Simulation summary

Na3TlI4 (I4/mmm)
functional: HSE06
calculated VBM–CBM gap: 2.88 eV

HfO2: polar orthorhombic HfO2 with 1 O, 1 Y and 2 H added, and 1 Hf removed, in charge state +1, structure c98054
functional: PBEsol
energy change from the start: 0.14 eV

MoC on the HfO2/SiO2 bilayer dielectric (2.5 nm/0.7 nm) with 1 niobium atom(s) at the contact plane and 2 scandium atom(s) at the cap plane
functional: PBE
interfacial work of separation: 4.90 J/m2

TaSn2CoS8 (#6)
functional: r2SCAN+rVV10
formation energy: -0.65 eV/atom

NbCuLa2O6 (#14)
functional: r2SCAN
crystallographic density Dx: 6.44 g/cc
decomposition energy ΔEd (compound minus competing phases): 93 meV per atom
cohesive energy: 6.50 eV/atom

ZnCl2 (I-42d)
functional: rev-vdW-DF2
crystallographic density Dx: 3.07 g/cc
decomposition energy ΔEd (compound minus competing phases): -665 meV per atom
experimental value: density = 2.91 g/cm³ (α)

H in Rh containing 10 ppm Ir at 175 °C and −1.5 GPa
functional: LDA
remark: positive pressure is hydrostatic tension
E_mig: 0.568 eV
binding energy to the trapping centre: -0.00814 eV
log₁₀ of the apparent diffusion constant in m²·s⁻¹: -12.71
log10 of the apparent Sieverts' law constant in mol/(m³ Pa^0.5): -0.181

GeO2 doped to 10^15.1 cm⁻³ with gallium and grown at 700 °C in 10^0 bar of hydrogen with the anion chemical potential a fraction 0.9 of the way from the anion-poor to the anion-rich limit
functional: r2SCAN
remark: hydrogen from H2 or its compound with the anion, whichever gives it the lower chemical potential
EF(300 K): 0.269 eV
acceptor level measured from the valence-band edge: 0.112 eV
log10(compensating charge concentration [cm^-3]): 12.7
dopant chemical potential relative to saturation: -1.60 eV

(100) FeY2 surface (#140), no spin
functional: PBE
workfunction: 2.55 eV

(001) IrCoCl6 surface (#22), no spin
functional: r2SCAN+rVV10
specific surface energy: 0.33 J/m2

Cs3Cu3Nb2Te8 (C2/c), interstitial H
functional: r2SCAN+rVV10, against HSE06's band edges
depth of the donor charge transition level from the CBM: 0.94 eV
acceptor level above the VBM: 0.85 eV
deepest defect level measured from the nearest band edge: 0.85 eV

F/Ge1Si1/F hole-doped to 6×10¹² cm⁻² at a strain of −2.5%
functional: LDA (rigid bands)
Stark shift of the band gap: 62 meV

Co4ScB4 (#142)
functional: r2SCAN
V/N: 9.2 Å³ per atom

Ni2CoLa (#166)
functional: r2SCAN
magnetic moment: 0.44 Bohr magnetons per atom

(001) InSiS3 surface (#12)
functional: HSE06, with the vacuum from r2SCAN+rVV10
HSE06 ionisation potential (IP) for the lowest-energy facet: 6.67 eV
E_vac − EC (HSE06): 4.25 eV

spinel Y2CdS4 (Fd-3m), (111) surface
functional: r2SCAN+rVV10
specific surface energy: 0.88 J/m2

HgRu2Ba2As2 (#11)
functional: HSE06
calculated VBM–CBM gap: 0.00 eV

Ag2BrCl (P4/mmm)
functional: r2SCAN+rVV10
formation energy: -0.55 eV/atom

ReWB6 (#160)
functional: r2SCAN
V/N: 9.1 Å³ per atom

BaTa2O11As2 (#167), neutral O vacancy (V_O), O-rich
functional: PBEsol
energy of formation: 1.76 eV

Sr (Fm-3m), no spin
functional: r2SCAN
calculated VBM–CBM gap: 0.00 eV
experimental value: Sr (Fm-3m): band gap = 0 eV (a metal, no gap)

delafossite LuAgO2
functional: r2SCAN
bulk modulus B0: 123 GPa

Ba2ZrS4 (I4/mmm)
functional: r2SCAN
formation energy: -2.23 eV/atom

(111) half-Heusler PtMgSb surface
functional: RPBE
final-state energy EFS for CH4 dissociation (adjacent fragments, RPBE): 0.90 eV